{"compound": "Mg6Be24Se25S5", "space_group": "Pm, monoclinic", "method": "r²SCAN+rVV10", "elastic shear modulus [GPa]": 55, "modulus of elasticity [GPa]": 135}
{"compound": "CaV6O16", "space_group": "Pm, monoclinic", "method": "DFT (r2SCAN)", "elastic shear modulus [GPa]": 32, "modulus of elasticity [GPa]": 81}
{"compound": "SrY5P2S4", "space_group": "P-3m1, trigonal", "method": "DFT (r2SCAN)", "elastic shear modulus [GPa]": 56, "modulus of elasticity [GPa]": 138}
{"compound": "Cs4CaMg2Br4Cl6", "space_group": "Cmce", "method": "DFT (r2SCAN)", "elastic shear modulus [GPa]": 8, "modulus of elasticity [GPa]": 20}
{"compound": "Li3Au2Sn2", "space_group": "P-4m2, tetragonal", "method": "DFT (r2SCAN)", "elastic shear modulus [GPa]": 24, "modulus of elasticity [GPa]": 63}
{"compound": "SnAs", "space_group": "P6_3/mmc, hexagonal", "method": "r²SCAN+rVV10", "elastic shear modulus [GPa]": 17, "modulus of elasticity [GPa]": 45}
{"compound": "CsZnSb", "space_group": "P6_3/mmc, hexagonal", "method": "r²SCAN+rVV10", "elastic shear modulus [GPa]": 19, "modulus of elasticity [GPa]": 48}
{"compound": "W2FeB2", "space_group": "Immm, orthorhombic", "method": "DFT (r2SCAN)", "elastic shear modulus [GPa]": 201, "modulus of elasticity [GPa]": 497}
{"compound": "CuSbSe", "space_group": "Pbcn, orthorhombic", "method": "r²SCAN+rVV10", "elastic shear modulus [GPa]": 24, "modulus of elasticity [GPa]": 63}
{"compound": "Y2Mo2O7", "space_group": "I41/a", "method": "r²SCAN+U", "elastic shear modulus [GPa]": 92, "modulus of elasticity [GPa]": 239}
{"compound": "Ca2AgCuO4", "space_group": "Cmce, orthorhombic", "method": "DFT (r2SCAN)", "elastic shear modulus [GPa]": 46, "modulus of elasticity [GPa]": 120}
{"compound": "LiBa2GaP2Se", "space_group": "I-4m2, tetragonal", "method": "DFT (r2SCAN)", "elastic shear modulus [GPa]": 28, "modulus of elasticity [GPa]": 70}
{"compound": "Sb4O4BrF3", "space_group": "Pc, monoclinic", "method": "r²SCAN+rVV10", "elastic shear modulus [GPa]": 13, "modulus of elasticity [GPa]": 33}
{"compound": "FeNi3B2", "space_group": "Fmm2", "method": "DFT (r2SCAN)", "elastic shear modulus [GPa]": 107, "modulus of elasticity [GPa]": 282}
{"compound": "NaGaBiSb3", "space_group": "Pnma, orthorhombic", "method": "r²SCAN+rVV10", "elastic shear modulus [GPa]": 15, "modulus of elasticity [GPa]": 38}
{"compound": "LuCoH3", "space_group": "Cmcm, orthorhombic", "method": "DFT (r2SCAN)", "elastic shear modulus [GPa]": 79, "modulus of elasticity [GPa]": 193}
{"compound": "Ta7Fe9Sb8", "space_group": "F-43m, cubic", "method": "DFT (r2SCAN)", "elastic shear modulus [GPa]": 91, "modulus of elasticity [GPa]": 232}
{"compound": "rutile SnO2", "method": "DFT (r2SCAN)", "elastic shear modulus [GPa]": 99, "modulus of elasticity [GPa]": 256, "measured": "shear modulus 101.8 GPa (single crystal, average of measured elastic constants), Young's modulus 263 GPa (298 K)"}
{"compound": "Li2CrO3", "space_group": "C2/m, monoclinic", "method": "r²SCAN+U", "elastic shear modulus [GPa]": 84, "modulus of elasticity [GPa]": 205}
{"compound": "CsErO2", "space_group": "Pbca", "method": "r²SCAN+rVV10", "elastic shear modulus [GPa]": 17, "modulus of elasticity [GPa]": 45}
{"compound": "Na3PrN", "space_group": "P4/nmm, tetragonal", "method": "DFT (r2SCAN)", "elastic shear modulus [GPa]": 14, "modulus of elasticity [GPa]": 34}
{"compound": "ZnBe3Se4", "space_group": "Pmn2_1, orthorhombic", "method": "r²SCAN+rVV10", "elastic shear modulus [GPa]": 48, "modulus of elasticity [GPa]": 118}
{"compound": "Nb6InSb", "space_group": "Pm-3, cubic", "method": "DFT (PBEsol)", "elastic shear modulus [GPa]": 51, "modulus of elasticity [GPa]": 138}
{"compound": "Sc5As2Te4", "space_group": "P2/m", "method": "DFT (r2SCAN)", "elastic shear modulus [GPa]": 41, "modulus of elasticity [GPa]": 101}
{"compound": "La4Ir6O19", "space_group": "I23", "method": "DFT (PBEsol)", "elastic shear modulus [GPa]": 46, "modulus of elasticity [GPa]": 121}
{"compound": "NH4Al6(C3H6ON5)F20·H2O", "space_group": "P1, triclinic", "method": "r²SCAN+rVV10", "elastic shear modulus [GPa]": 32, "modulus of elasticity [GPa]": 74}
{"compound": "Zr2BP", "space_group": "P6_3/mmc, hexagonal", "method": "DFT (PBEsol)", "elastic shear modulus [GPa]": 97, "modulus of elasticity [GPa]": 241}
{"compound": "Mg2Cu", "space_group": "Fddd, orthorhombic", "method": "r²SCAN+rVV10", "elastic shear modulus [GPa]": 33, "modulus of elasticity [GPa]": 85}
{"compound": "Ti2InP", "space_group": "P6_3/mmc, hexagonal", "method": "DFT (r2SCAN)", "elastic shear modulus [GPa]": 55, "modulus of elasticity [GPa]": 141}
{"compound": "Sr2SiO4", "space_group": "Pnma", "method": "DFT (r2SCAN)", "elastic shear modulus [GPa]": 39, "modulus of elasticity [GPa]": 102}
{"compound": "Sn2Se3", "space_group": "R-3", "method": "DFT (r2SCAN)", "elastic shear modulus [GPa]": 14, "modulus of elasticity [GPa]": 38}
{"compound": "SnGeSi2", "space_group": "I2_12_12_1, orthorhombic", "method": "DFT (r2SCAN)", "elastic shear modulus [GPa]": 51, "modulus of elasticity [GPa]": 125}